DFT results

With r2SCAN, of the electrons alone, at long wavelengths, we obtain for MgZn7O8 (Cm) a birefringence of 0.015 and a refractive index of 2.014. With r2SCAN0, we obtain for hexagonal Y2O2S (P-3m1) a calculated band gap of 5.1 eV. Measurements on it find a band gap of 4.6 eV.